First-principles data

TiMo3N2 [No. 44] / r2SCAN meta-GGA / cell volume per atom 11.9 Å³/atom
Cd3SSeTe [No. 156], biaxial ε∥ = -2%, (11-20) plane / DFT (PBEsol) / cell volume per atom 28.4 Å³/atom
GaAl2N2As [No. 156] / PET-OMat-S (machine-learned potential) / cell volume per atom 14.5 Å³/atom
YLuTa2O8 [No. 5], biaxial ε∥ = -1.2%, (001) plane / r2SCAN meta-GGA / cell volume per atom 11.9 Å³/atom
SrSnS3 [P63/mmc] / MACE-MPA-0 (machine-learned potential) / cell volume per atom 25.5 Å³/atom
2H-WSe2 [P63/mmc], at 6 GPa / GFN1-xTB (tight binding) / cell volume per atom 17.3 Å³/atom; vs measured: WSe2 (P63/mmc) at ambient pressure: volume 20.26 Å³/atom (diffraction)
D022 Ni3Ta [I4/mmm] / DFT (PBEsol) / cell volume per atom 11.9 Å³/atom; vs measured: volume 12.26 Å³/atom (diffraction)
HfWS5 [No. 107] / WC / cell volume per atom 34.2 Å³/atom
CrSb2 (chromium diantimonide) [No. 34] / DFT (PBEsol) / cell volume per atom 21.8 Å³/atom; vs measured: CrSb2 (Pnnm): volume 22.59 Å³/atom (diffraction)
cubic SrTiO3 [Pm-3m] / PBE+U / cell volume per atom 12.2 Å³/atom; vs measured: volume 11.91 Å³/atom (diffraction)
Sn3SiO8 [No. 148], biaxial ε∥ = -3%, (10-10) plane / DFT (PBE) / cell volume per atom 10.0 Å³/atom
La3Y3TaNbO14 [No. 1], biaxial ε∥ = -0.8%, (001) plane / SevenNet-0 (machine-learned potential) / cell volume per atom 14.2 Å³/atom